First-principles data

Ag3AsS4 (I-42m) | DFT (r2SCAN) (remark: has imaginary modes; without LO-TO splitting) | highest Γ-point phonon frequency: 361 1/cm
AgO5PZr (C2/c) | DFT (r2SCAN) (remark: without LO-TO splitting) | highest Γ-point phonon frequency: 1071 1/cm
Mo3Se2Te4 (P3m1) | r2SCAN+rVV10 (remark: without LO-TO splitting) | highest Γ-point phonon frequency: 337 1/cm
Sn4As3 (R-3m) | r2SCAN+rVV10 (remark: without LO-TO splitting) | highest Γ-point phonon frequency: 170 1/cm [expt.: Sn4As3 (R3m): highest zone-centre phonon 178 cm⁻¹ (single crystal, polarized Raman)]
Bi6MoO12 (R-3) | DFT (r2SCAN) (remark: without LO-TO splitting) | highest Γ-point phonon frequency: 771 1/cm
C9H9Br2CuN2 (C2/m) | r2SCAN+rVV10 (remark: without LO-TO splitting) | highest Γ-point phonon frequency: 3202 1/cm
NO6TeY (Cmce) | r2SCAN+rVV10 (remark: without LO-TO splitting) | highest Γ-point phonon frequency: 1555 1/cm
ordered Sr0.5Ca0.5CuO2 (I4/mmm) | PBEsol+U (remark: has imaginary modes; without LO-TO splitting) | highest Γ-point phonon frequency: 568 1/cm
Ag2F8NiRh (P2/m) | r2SCAN+U (remark: without LO-TO splitting) | highest Γ-point phonon frequency: 504 1/cm
CsPPbS4 (Pnma) | r2SCAN+rVV10 (remark: has imaginary modes; without LO-TO splitting) | highest Γ-point phonon frequency: 571 1/cm
C7H3N2O6Rb (C2/c) | r2SCAN+rVV10 (remark: without LO-TO splitting) | highest Γ-point phonon frequency: 3219 1/cm
α-O7Si2Y2 | DFT (r2SCAN) (remark: without LO-TO splitting) | highest Γ-point phonon frequency: 1041 1/cm